Crystal, Symmetry, Case, Theory, Result, measured
LiNO3, R-3c, -, LDA, second-order elastic constant C33 90.13 GPa; second-order elastic constant C44 28.22 GPa, -
GaN, -, -, r2SCAN, second-order elastic constant C33 382.6 GPa; second-order elastic constant C44 98.35 GPa; ν_H 0.257; empirical Vickers hardness estimate 17.45 GPa; longitudinal wave velocity of the polycrystalline aggregate 7.625 km/s; v_t (polycrystal) 4.360 km/s, "C33 379 GPa (wurtzite), C44 105 GPa (298 K), Poisson's ratio 0.255 (isotropic average of measured elastic constants), Knoop hardness 10.8 GPa (wurtzite, 300 K), longitudinal speed of sound 7.8 km/s (from the single-crystal elastic constants), transverse speed of sound 4.444 km/s (single crystal, average of measured single-crystal elastic constants)"
rhombohedral BiKTe2, "R-3m, no. 166", cell parameters taken from TlBiTe2, PBE, second-order elastic constant C33 42.34 GPa; second-order elastic constant C44 21.53 GPa; ν_H 0.276; longitudinal wave velocity of the polycrystalline aggregate 3.019 km/s; v_t (polycrystal) 1.678 km/s; Debye temperature Θ_D from the average sound velocity 168.0 K, -
hexagonal CuNaAs, "P6_3/mmc, no. 194", -, PBE, second-order elastic constant C33 37.15 GPa; second-order elastic constant C44 11.05 GPa; ν_H 0.295; longitudinal wave velocity of the polycrystalline aggregate 3.970 km/s; v_t (polycrystal) 2.142 km/s; Debye temperature Θ_D from the average sound velocity 257.1 K, -
alpha-GeTe, R3m, -, WC, second-order elastic constant C33 72.42 GPa; second-order elastic constant C44 50.53 GPa, -
wurtzite GaP, P63mc, -, PBE, second-order elastic constant C33 173.8 GPa; second-order elastic constant C44 41.60 GPa; ν_H 0.227; empirical Vickers hardness estimate 7.631 GPa; longitudinal wave velocity of the polycrystalline aggregate 5.977 km/s; v_t (polycrystal) 3.551 km/s, "GaP (F-43m): Poisson's ratio 0.31 (single crystal), Knoop hardness 8.34 GPa, longitudinal speed of sound 6.32 km/s (298 K), transverse speed of sound 3.75 km/s"
rhombohedral InNaF4, "R-3m, no. 166", -, PBEsol, second-order elastic constant C33 81.54 GPa; second-order elastic constant C44 31.91 GPa; ν_H 0.317; longitudinal wave velocity of the polycrystalline aggregate 4.611 km/s; v_t (polycrystal) 2.386 km/s; Debye temperature Θ_D from the average sound velocity 340.1 K, -
rhombohedral ordered Mg0.5Zn0.5S0.5Se0.5, "R3m, no. 160", -, LDA, second-order elastic constant C33 151.6 GPa; second-order elastic constant C44 49.52 GPa, -
TiP-type ZrAs, -, -, PBEsol, second-order elastic constant C33 216.6 GPa; second-order elastic constant C44 120.5 GPa; ν_H 0.271; longitudinal wave velocity of the polycrystalline aggregate 5.680 km/s; v_t (polycrystal) 3.185 km/s; Debye temperature Θ_D from the average sound velocity 389.3 K, -
MgGeAs2, I-42d, -, vdW-DF, second-order elastic constant C33 60.74 GPa; second-order elastic constant C44 34.28 GPa; ν_H 0.264; longitudinal wave velocity of the polycrystalline aggregate 4.530 km/s; v_t (polycrystal) 2.566 km/s; Debye temperature Θ_D from the average sound velocity 282.2 K, -
rhombohedral ordered Al0.5Ga0.5N, "R3m, no. 160", -, PBE, second-order elastic constant C33 395.6 GPa; second-order elastic constant C44 94.72 GPa, -
Cu2AlGaO4, P-3m1, -, PBE, second-order elastic constant C33 485.6 GPa; second-order elastic constant C44 33.80 GPa; ν_H 0.313; longitudinal wave velocity of the polycrystalline aggregate 6.724 km/s; v_t (polycrystal) 3.508 km/s; Debye temperature Θ_D from the average sound velocity 528.0 K, -
hexagonal ZnSe, "P6_3mc, no. 186", cell parameters taken from ZnS, PBEsol, second-order elastic constant C33 186.7 GPa; second-order elastic constant C44 17.89 GPa, -
rhombohedral BiSc3O6, "R3, no. 146", -, PBEsol, second-order elastic constant C33 197.8 GPa; second-order elastic constant C44 70.29 GPa, -
trigonal AlGaInP3, "P3m1, no. 156", cell parameters taken from InGaAlAs3, PBEsol, second-order elastic constant C33 111.4 GPa; second-order elastic constant C44 34.76 GPa; ν_H 0.168; longitudinal wave velocity of the polycrystalline aggregate 5.295 km/s; v_t (polycrystal) 3.346 km/s; Debye temperature Θ_D from the average sound velocity 377.0 K, -